Calculated properties

* Ta3SbO10 in Pm: PET-OMat-S+D3(BJ) (machine-learned potential) volume 14.0 Å³/atom
* 1T-HfSe2 in P-3m1: HSE06@PBE computed band gap 1.04 eV; vs experiment: band gap = 1.1 eV
* trigonal Ir2ZnSi2 in P-3m1: PET-MAD-S 1.6 (machine-learned potential) bulk modulus 191 GPa
* β-Mg3As2 in P-3m1: PBEsol+SOC computed band gap 0.83 eV; vs experiment: Mg3As2 (cubic, Ia-3): band gap = 2.6 eV
* rhombohedral CuInAsCl in R3m: DFT-PBEsol volume 24.7 Å³/atom
* orthorhombic Li2SiO3 in Cmc21, (001)-plane biaxial strain: -2.4%: DFT (LDA) hole mass (harmonic mean over directions) 2.604 m_e
* Al2NP in R3m: DFT-PBEsol density 2.747 g/cm³, mean distance to the nearest neighbour 2.027 Å, lattice constant a 3.447 Å, lattice constant c 17.44 Å, mean distance from the Al site to its first shell of neighbours 2.082 Å
* CuAu-type In0.5Ga0.5As, +2% uniaxial strain parallel to [110]: DFT-PBE energy relative to the unstrained cell 1.809 meV/atom, uniaxial stress, positive in tension 1.124 GPa
* Ag in Fm-3m: DFT-PBE Poisson's ratio (Hill average) 0.362, longitudinal speed of sound in a polycrystal 3.578 km/s, transverse speed of sound in a polycrystal 1.666 km/s, elastic Debye temperature 213.9 K; vs experiment: Poisson's ratio = 0.38 (298 K), longitudinal speed of sound = 3600 m/s (typical value), transverse speed of sound = 1.59 km/s (polycrystal, 293 K), Debye temperature = 225 K (bulk)
* AgCrGeO4 in P6222: PBE+U largest spin moment on one atom 2.930 μB
* tetragonal Li2InSb in P4/mmm: PET-OMat-S (machine-learned potential) shear modulus (Hill average) 18.32 GPa, Young's modulus (Hill average) 47.08 GPa, elastic constant C11 58.74 GPa, elastic constant C12 35.58 GPa, elastic constant C13 22.24 GPa, elastic constant C33 53.93 GPa
* cubic SnPb3Te4 in Pm-3m: DFT (LDA) volume 31.6 Å³/atom
* 2H-GaAs, (0001)-plane biaxial strain: -1.5%: DFT-PBE volume 23.1 Å³/atom; vs experiment: unstrained GaAs (F-43m): volume = 22.59 Å³/atom (diffraction)
* cubic ordered Cd0.25Zn0.75Se in P-43m, (001)-plane biaxial strain: +1.6%: Stillinger-Weber (force field) energy relative to the unstrained cell 3.736 meV/atom, mean in-plane stress, positive in tension 1.548 GPa
* Sr2TiSnO6 in Fm-3m, -1.6% uniaxial strain along [110]: PET-OMat-S (machine-learned potential) energy relative to the unstrained cell 2.384 meV/atom, uniaxial stress, positive in tension -3.665 GPa
* hexagonal ordered NiAs0.5Sb0.5 in P-6m2, at 8 GPa: DFT-PBE (remark: without LO-TO splitting) top optical phonon 303 cm-1
* tetragonal ordered Mg0.2Zn0.8O in I-4m2: MACE-MPA-0 (machine-learned potential) (remark: without LO-TO splitting) top optical phonon 564 cm-1
* tetragonal Sr2CoO2Br2 in I4/mmm: DFT (LDA) net moment 0.33 μB/atom
* hexagonal AlBN2 in P-6m2: rVV10 volume 12.6 Å³/atom
* monoclinic Fe7Co in P2/m: DFT-r2SCAN net moment 2.47 μB/atom
* Cd2CoGe2O7 in P-421m: DFT-r2SCAN largest spin moment on one atom 2.660 μB
* GeSi15 in Amm2, +0.5% biaxial strain in the (010) plane: optB88-vdW (remark: doubtful) mean electron mass 0.27 m_e
* trigonal ordered GaP0.5As0.5 in P3m1, using the Al2PAs cell parameters: DFT-PBE computed band gap 0.66 eV; vs experiment: unstrained GaP0.5As0.5 (alloy, F-43m): band gap = 2.0 eV (300 K)
* Sn3GeSi2N8 in Pm: DFT-PBE energy of formation -0.11 eV/atom
* orthorhombic TiO2 in Pnma: GFN1-xTB (tight binding) (remark: doubtful: it relaxed to a cell whose proportions differ from the given one's by over 8%) energy relative to the Pbca structure 127.9 meV/atom
* LaYSc2O6 in Fm-3m: DFT-PBEsol density 5.357 g/cm³, mean distance to the nearest neighbour 2.167 Å, lattice constant a 8.005 Å, mean distance from the Sc site to its 6 nearest neighbours 2.001 Å
* 3C-SiC in F-43m, -1.2% uniaxial strain along [001]: WC volume 10.3 Å³/atom; vs experiment: unstrained SiC (F-43m): volume = 10.35 Å³/atom (diffraction)
* orthorhombic ordered W0.5Mo0.5Si2 in Cmme, (010)-plane biaxial strain: +1%: CHGNet 0.3.0 (machine-learned potential) energy relative to the unstrained cell 1.399 meV/atom, mean in-plane stress, positive in tension 1.714 GPa
* monoclinic ordered Ge2.5Sn0.5N4 in Pm: rSCAN computed smallest direct gap 1.782 eV
* orthorhombic Ta2W3MoN6 in Amm2, +4.5% uniaxial strain parallel to [010]: TPSS density of states within about 0.4 eV of the Fermi level 0.489 states/eV per atom, energy relative to the unstrained cell 33.24 meV/atom, uniaxial stress, positive in tension 21.84 GPa
* trigonal Cu2InAlO4 in P-3m1, using the Cu2InGaO4 cell parameters: WC bulk modulus 123 GPa
* tetragonal CsRbSn2Cl6 in P4/mmm, at 4 GPa: DFT-PBEsol lattice constant a 5.281 Å, lattice constant c 10.57 Å, density 3.766 g/cm³, mean distance to the nearest neighbour 2.853 Å, shortest distance from Rb to its first shell of neighbours 3.690 Å, longest distance from Rb to its first shell of neighbours 3.734 Å